Computed values

TiO2-II (space group Pbcn) (-1.5% biaxial strain in the (001) plane, other dimensions held) was studied in DFT (PBEsol), where its calculated electronic band gap equals 2.7 eV. As measured, TiO2 (Pbcn) has a band gap of 3.18 eV (powder, nanostructure, valence-loss EELS and UV-VIS diffuse reflectance).
Within DFT (PBEsol), cubic double perovskite Ba₂ZnWO₆ is found to have a calculated electronic band gap of 2.9 eV.